Simulation summary

- orthorhombic Bi₂Co₂O₅ (space group Pba2): r²SCAN+U+rVV10 highest magnetic moment on any atom 2.48 μ_B, net magnetization 0.00 T, ferromagnetic stabilization energy relative to the lowest competing magnetic order -36 meV per magnetic atom
- triclinic Fe₁₇Ti₆O₃₂ (space group P1): r²SCAN+U highest magnetic moment on any atom 3.86 μ_B, net magnetization 0.00 T, ferromagnetic stabilization energy relative to the lowest competing magnetic order -49 meV per magnetic atom
- tetragonal Zr₂TiB₂ (space group P4/mbm): r2SCAN meta-GGA highest magnetic moment on any atom 1.19 μ_B, net magnetization 0.00 T, magnitude of the spin polarization at the Fermi level 0.00 %, ferromagnetic stabilization energy relative to the lowest competing magnetic order -52.4 meV per magnetic atom
- Nb2Fe (space group Pmmm): r2SCAN meta-GGA highest magnetic moment on any atom 2.20 μ_B, net magnetization 0.28 T, magnitude of the spin polarization at the Fermi level 28 %, ferromagnetic stabilization energy relative to the lowest competing magnetic order 17 meV per magnetic atom
- rhombohedral Mn₂O₂(SO₄) (space group R3m): r²SCAN+U (remark: the magnetic order is undecided) highest magnetic moment on any atom 3.75 μ_B, net magnetization 0.75 T, magnitude of the spin polarization at the Fermi level 100 %, ferromagnetic stabilization energy relative to the lowest competing magnetic order 3 meV per magnetic atom
- trigonal FeHfNS₂ (space group P3m1): r²SCAN+rVV10 highest magnetic moment on any atom 3.13 μ_B, net magnetization 0.00 T, ferromagnetic stabilization energy relative to the lowest competing magnetic order -394 meV per magnetic atom
- hexagonal Sc₂HfN (space group P6₃/mmc): r2SCAN meta-GGA highest magnetic moment on any atom 0.20 μ_B, net magnetization 0.00 T, magnitude of the spin polarization at the Fermi level 0.00 %, ferromagnetic stabilization energy relative to the lowest competing magnetic order -7 meV per magnetic atom
- triclinic CrGa₅ (space group P1̄): r2SCAN meta-GGA highest magnetic moment on any atom 1.56 μ_B, net magnetization 0.00 T, magnitude of the spin polarization at the Fermi level 0.00 %
- monoclinic LiCuVF₇ (space group C2/c): r²SCAN+U (remark: the magnetic order is undecided) highest magnetic moment on any atom 0.78 μ_B, net magnetization 0.09 T, ferromagnetic stabilization energy relative to the lowest competing magnetic order -9 meV per magnetic atom
- Mn4GaGeW2O12 (space group P-1): r²SCAN+U highest magnetic moment on any atom 4.18 μ_B, net magnetization 0.00 T, ferromagnetic stabilization energy relative to the lowest competing magnetic order -46 meV per magnetic atom
- monoclinic NbCo₃P₂ (space group Pm): r²SCAN+rVV10 highest magnetic moment on any atom 1.42 μ_B, net magnetization 0.29 T, magnitude of the spin polarization at the Fermi level 70 %, ferromagnetic stabilization energy relative to the lowest competing magnetic order 5 meV per magnetic atom
- trigonal CoPt₂Te₄ (space group P3m1): r²SCAN+rVV10 highest magnetic moment on any atom 2.18 μ_B, magnitude of the spin polarization at the Fermi level 18 %
- triclinic BaZrNbSe₅ (space group P1̄): r²SCAN+rVV10 (remark: the magnetic order is undecided) highest magnetic moment on any atom 0.54 μ_B, net magnetization 0.00 T, magnitude of the spin polarization at the Fermi level 0.00 %, ferromagnetic stabilization energy relative to the lowest competing magnetic order -2 meV per magnetic atom
- orthorhombic Ni₂SiO₄ (space group Imma): r²SCAN+U (remark: the magnetic order is undecided) highest magnetic moment on any atom 1.71 μ_B, net magnetization 0.00 T, ferromagnetic stabilization energy relative to the lowest competing magnetic order -17.8 meV per magnetic atom; vs observed: Ni2SiO4 (Pnma): ordered moment 2.08 μB (for Ni, 2 K, neutron powder diffraction)
- orthorhombic W₅O₁₂ (space group Pbcn): r²SCAN+U highest magnetic moment on any atom 1.36 μ_B, net magnetization 0.00 T, ferromagnetic stabilization energy relative to the lowest competing magnetic order -33.2 meV per magnetic atom
- triclinic CoSc₂VN₄ (space group P1̄): HSE06 hybrid DFT highest magnetic moment on any atom 2.52 μ_B, net magnetization 0.00 T, ferromagnetic stabilization energy relative to the lowest competing magnetic order -20 meV per magnetic atom
- rhombohedral Ca₄RuO₆ (space group R3̄c): r2SCAN meta-GGA highest magnetic moment on any atom 1.14 μ_B, net magnetization 0.00 T, ferromagnetic stabilization energy relative to the lowest competing magnetic order -13 meV per magnetic atom
- triclinic CaCoCrVSe₆ (space group P1): r2SCAN meta-GGA (remark: the magnetic order is undecided) highest magnetic moment on any atom 2.85 μ_B, net magnetization 0.28 T, magnitude of the spin polarization at the Fermi level 97 %, ferromagnetic stabilization energy relative to the lowest competing magnetic order 3 meV per magnetic atom
- triclinic RbNaCoMnSe₃ (space group P1̄): r2SCAN meta-GGA highest magnetic moment on any atom 4.09 μ_B, net magnetization 0.00 T, ferromagnetic stabilization energy relative to the lowest competing magnetic order -175 meV per magnetic atom
- Ni2Pd3Cu2Au (space group P4mm): r2SCAN meta-GGA highest magnetic moment on any atom 1.04 μ_B, net magnetization 0.26 T, magnitude of the spin polarization at the Fermi level 48 %, ferromagnetic stabilization energy relative to the lowest competing magnetic order 14 meV per magnetic atom
- Ti2AuGa (space group I4/mmm): r2SCAN meta-GGA (remark: the magnetic order is undecided) highest magnetic moment on any atom 0.78 μ_B, net magnetization 0.34 T, magnitude of the spin polarization at the Fermi level 35 %, ferromagnetic stabilization energy relative to the lowest competing magnetic order 2 meV per magnetic atom
- rhombohedral FeInO₃ (space group R3m): r²SCAN+U highest magnetic moment on any atom 3.83 μ_B, net magnetization 0.00 T, ferromagnetic stabilization energy relative to the lowest competing magnetic order -198 meV per magnetic atom
- monoclinic ReFeNi₂ (space group C2/m): r2SCAN meta-GGA (remark: the magnetic order is undecided) highest magnetic moment on any atom 3.27 μ_B, net magnetization 1.00 T, magnitude of the spin polarization at the Fermi level 37 %, ferromagnetic stabilization energy relative to the lowest competing magnetic order 0.0 meV per magnetic atom
- monoclinic Ni₂CoMoO₆ (space group Cc): r²SCAN+U highest magnetic moment on any atom 2.46 μ_B, net magnetization 0.00 T, ferromagnetic stabilization energy relative to the lowest competing magnetic order -24 meV per magnetic atom
- monoclinic CrVSiO₅ (space group C2/c): r2SCAN meta-GGA (remark: the magnetic order is undecided) highest magnetic moment on any atom 2.37 μ_B, net magnetization 0.00 T, ferromagnetic stabilization energy relative to the lowest competing magnetic order -139 meV per magnetic atom
- orthorhombic Co₂HfGe (space group Pnma): r2SCAN meta-GGA highest magnetic moment on any atom 1.15 μ_B, net magnetization 0.00 T, magnitude of the spin polarization at the Fermi level 0.00 %, ferromagnetic stabilization energy relative to the lowest competing magnetic order -42 meV per magnetic atom
- K2LaTi2OsO9 (space group P-3m1): r²SCAN+U highest magnetic moment on any atom 1.22 μ_B, net magnetization 0.00 T, ferromagnetic stabilization energy relative to the lowest competing magnetic order -90 meV per magnetic atom
- rhombohedral SrNb₂O₅ (space group R3m): r2SCAN meta-GGA (remark: the magnetic order is undecided) highest magnetic moment on any atom 0.18 μ_B, net magnetization 0.03 T, magnitude of the spin polarization at the Fermi level 27 %, ferromagnetic stabilization energy relative to the lowest competing magnetic order 0.0 meV per magnetic atom
- rhombohedral BiFeO₃: r²SCAN+U highest magnetic moment on any atom 3.90 μ_B, net magnetization 0.00 T, ferromagnetic stabilization energy relative to the lowest competing magnetic order -210 meV per magnetic atom; vs observed: ordered moment 3.9 μB (for Fe, give or take 0.2, including the spin that spreads onto neighbouring oxygen, at 5 K, by inelastic neutron scattering, on a single crystal); BiFeO3 (R3c): saturation magnetisation 0.03213 T (298 K, weak ferromagnetism of thin film, fields up to 10 kOe, VSM)
- hexagonal Sr₃MoTe₅ (space group P6₃/mcm): r2SCAN meta-GGA highest magnetic moment on any atom 2.13 μ_B, net magnetization 0.00 T, magnitude of the spin polarization at the Fermi level 0.00 %, ferromagnetic stabilization energy relative to the lowest competing magnetic order -154 meV per magnetic atom
- monoclinic Ni₂AlZr₂N₅ (space group Cm): r2SCAN meta-GGA highest magnetic moment on any atom 1.46 μ_B, net magnetization 0.00 T, ferromagnetic stabilization energy relative to the lowest competing magnetic order -15 meV per magnetic atom
- orthorhombic YC (space group Cmcm): r²SCAN+rVV10 highest magnetic moment on any atom 0.04 μ_B, net magnetization 0.06 T, magnitude of the spin polarization at the Fermi level 10 %